Experimentally, TeO2 (alpha-TeO2 (paratellurite), P41212) has a smallest direct gap of 3.79 eV (powder, diffuse reflectance spectroscopy). PBE gives γ-TeO₂ (#19) a computed smallest valence-to-conduction band gap at the same k-point of 3.122 eV. r2SCAN predicts that LaAgO2 (R-3m) (+2% uniaxial strain along [0001]) has a computed smallest valence-to-conduction band gap at the same k-point of 3.542 eV. r²SCAN+D3(BJ) predicts that GeSi₂O₆ (#5) has a computed smallest valence-to-conduction band gap at the same k-point of 5.240 eV. Measurements on GaP0.5As0.5 (alloy, F-43m) find a smallest direct gap of 2.04 eV (polycrystal, 1e+17 carriers per cm³, 300 K, electroreflectance). PBE gives CuAu-ordered Ga₂PAs (biaxial ε_∥ = +0.8%, (001) plane) a computed smallest valence-to-conduction band gap at the same k-point of 0.722 eV.